Calculated properties

Task: estimate the r2SCAN result for TaHgPb3P4 in P-43m, no. 215 (at a pressure of 8 GPa).
Answer: average DOS within approximately ±0.2 eV of the Fermi level 0.388 states/eV per atom

Q: What does LDA give for a nanosheet of VS2?
A: The average DOS within approximately ±0.2 eV of the Fermi level is 0.769 states/eV per atom.

Task: estimate the PBEsol result for NiPt3Ge2Si2 in Pm, no. 6 (under biaxial strain of +2% in the (100) plane).
Answer: average DOS within approximately ±0.2 eV of the Fermi level 0.332 states/eV per atom, total energy per atom referenced to zero strain 7.762 meV atom⁻¹ and ⟨σ∥⟩ (tension positive) 3.839 GPa

Q: What does LDA give for Al2FeB6 in R-3m, no. 166?
A: The average DOS within approximately ±0.2 eV of the Fermi level is 0.182 states/eV per atom, the spin polarization P close to the Fermi level is 58.08 % and the highest spin moment of any atom is 1.713 μ_B.

Q: What does PBEsol give for a nanosheet of AgC12?
A: The average DOS within approximately ±0.2 eV of the Fermi level is 0.076 states/eV per atom.

Task: estimate the PBE result for Sn2InCu3Ag2 in Pm, no. 6 (under biaxial strain of -1% in the (100) plane).
Answer: average DOS within approximately ±0.2 eV of the Fermi level 0.360 states/eV per atom, total energy per atom referenced to zero strain 1.169 meV atom⁻¹ and ⟨σ∥⟩ (tension positive) -0.840 GPa

Q: What does PBEsol give for CuNb in R-3m, no. 166?
A: The average DOS within approximately ±0.2 eV of the Fermi level is 0.856 states/eV per atom and the mean carrier speed at the Fermi energy is 5.327 10⁵ m/s.

Q: What does PBEsol give for Cu2CeGe2 in I4/mmm, no. 139 (remark: doubtful)?
A: The average DOS within approximately ±0.2 eV of the Fermi level is 1.198 states/eV per atom and the spin polarization P close to the Fermi level is 63.91 %.

Task: estimate the PBEsol result for AlTi2C MAX phase in P6_3/mmc, no. 194.
Answer: average DOS within approximately ±0.2 eV of the Fermi level 0.332 states/eV per atom

Q: What does AM05 give for RbZrBr3 in P63/mmc?
A: The average DOS within approximately ±0.2 eV of the Fermi level is 0.476 states/eV per atom.

Task: estimate the r2SCAN result for MoVSi in P-62m, no. 189 (at a pressure of 3 GPa).
Answer: average DOS within approximately ±0.2 eV of the Fermi level 0.412 states/eV per atom

Q: What does PBEsol give for rock-salt TiN (uniaxial strain ε = -0.5% along [110])?
A: The average DOS within approximately ±0.2 eV of the Fermi level is 0.402 states/eV per atom, the mean carrier speed at the Fermi energy is 7.319 10⁵ m/s, the total energy per atom referenced to zero strain is 0.330 meV atom⁻¹ and the axial stress under uniaxial loading (tensile positive) is -2.248 GPa.

Q: What does PBEsol give for Ru2SrBaO6 in Amm2, no. 38 (under biaxial strain of -1.2% in the (001) plane)?
A: The average DOS within approximately ±0.2 eV of the Fermi level is 0.642 states/eV per atom, the total energy per atom referenced to zero strain is 4.002 meV atom⁻¹ and the ⟨σ∥⟩ (tension positive) is -4.024 GPa.

Task: estimate the r2SCAN result for NiZrGe2Si2 in C2, no. 5.
Answer: average DOS within approximately ±0.2 eV of the Fermi level 0.525 states/eV per atom

Task: estimate the vdW-DF-C09 result for HfTi3CN3 in Amm2, no. 38 (under biaxial strain of +0.75% in the (100) plane).
Answer: average DOS within approximately ±0.2 eV of the Fermi level 0.361 states/eV per atom, total energy per atom referenced to zero strain 2.052 meV atom⁻¹ and ⟨σ∥⟩ (tension positive) 4.203 GPa

Q: What does SCAN give for Mn2Ag4GaSn in R-3m?
A: The average DOS within approximately ±0.2 eV of the Fermi level is 0.278 states/eV per atom, the spin polarization P close to the Fermi level is -18.72 % and the highest spin moment of any atom is 4.118 μ_B.

Task: estimate the PBE+D3(BJ) result for PbTiCSn in Pmm2, no. 25 (at a pressure of 3 GPa).
Answer: average DOS within approximately ±0.2 eV of the Fermi level 0.561 states/eV per atom

Task: estimate the LDA result for MoSnS2Se2 in Cm, no. 8 (remark: doubtful).
Answer: average DOS within approximately ±0.2 eV of the Fermi level 0.368 states/eV per atom

Q: What does LDA+SOC give for PtWSe2Te2 in P3m1, no. 156?
A: The average DOS within approximately ±0.2 eV of the Fermi level is 0.465 states/eV per atom.

Q: What does PBE give for NbRe in Cmmm?
A: The average DOS within approximately ±0.2 eV of the Fermi level is 0.584 states/eV per atom and the mean carrier speed at the Fermi energy is 6.884 10⁵ m/s.

Q: What does PBEsol give for L11 PdPt (under biaxial strain of -1% in the (0001) plane)?
A: The average DOS within approximately ±0.2 eV of the Fermi level is 1.807 states/eV per atom, the mean carrier speed at the Fermi energy is 3.527 10⁵ m/s, the total energy per atom referenced to zero strain is 3.616 meV atom⁻¹ and the ⟨σ∥⟩ (tension positive) is -3.949 GPa.

Task: estimate the PBEsol result for SnMn3 in I4/mmm, no. 139 (under biaxial strain of +3.6% in the (001) plane).
Answer: average DOS within approximately ±0.2 eV of the Fermi level 0.667 states/eV per atom, mean carrier speed at the Fermi energy 2.540 10⁵ m/s, spin polarization P close to the Fermi level -58.27 %, highest spin moment of any atom 3.199 μ_B, total energy per atom referenced to zero strain 21.55 meV atom⁻¹ and ⟨σ∥⟩ (tension positive) 6.599 GPa
When unstrained SnMn3 (P63/mmc) is measured, the ordered moment is 2.54 μB (single crystal, for Mn, single-crystal neutron diffraction at 300 K).

Task: estimate the GFN1-xTB (tight binding) result for tistarite (Ti2O3).
Answer: average DOS within approximately ±0.2 eV of the Fermi level 1.808 states/eV per atom

Task: estimate the PBE result for TaVSi2 in Pmmm, no. 47 (at a pressure of 20 GPa).
Answer: average DOS within approximately ±0.2 eV of the Fermi level 0.581 states/eV per atom

Q: What does PBEsol give for TiHgNSb in P3m1, no. 156 (remark: doubtful)?
A: The average DOS within approximately ±0.2 eV of the Fermi level is 0.122 states/eV per atom.

Task: estimate the LDA result for TaNbWC3 in P3m1 (-2.25% uniaxial strain along [0001]).
Answer: average DOS within approximately ±0.2 eV of the Fermi level 0.365 states/eV per atom

Q: What does RPBE give for Sn2CuAg5 in Pm, no. 6 (uniaxial strain ε = +0.5% along [001])?
A: The average DOS within approximately ±0.2 eV of the Fermi level is 0.253 states/eV per atom.

Q: What does r2SCAN give for TiHf3N4 in Pm-3m, no. 221 (+2% biaxial (111) strain at constant perpendicular cell length)?
A: The average DOS within approximately ±0.2 eV of the Fermi level is 0.383 states/eV per atom, the total energy per atom referenced to zero strain is 16.90 meV atom⁻¹ and the ⟨σ∥⟩ (tension positive) is 12.19 GPa.

Q: What does r2SCAN give for Ni2PAs in P-6m2, no. 187 (under biaxial strain of +2% in the (0001) plane)?
A: The average DOS within approximately ±0.2 eV of the Fermi level is 0.473 states/eV per atom.

Task: estimate the PBE result for CdAg3 in P6_3/mmc, no. 194 (remark: doubtful).
Answer: average DOS within approximately ±0.2 eV of the Fermi level 0.219 states/eV per atom

Task: estimate the revPBE+D3(BJ) result for SiSn in R3m, no. 160.
Answer: average DOS within approximately ±0.2 eV of the Fermi level 0.108 states/eV per atom

Task: estimate the PBE result for GeAs2S2Te2 in I-4m2, no. 119.
Answer: average DOS within approximately ±0.2 eV of the Fermi level 0.360 states/eV per atom